C12H16CoN2O8 (Imm2): theory against experiment

### Volume
| source | value | notes |
|---|---|---|
| r2SCAN+rVV10 | 8.68 Å³/atom | calculated |
| measured | 8.90 Å³/atom | 298 K, diffraction |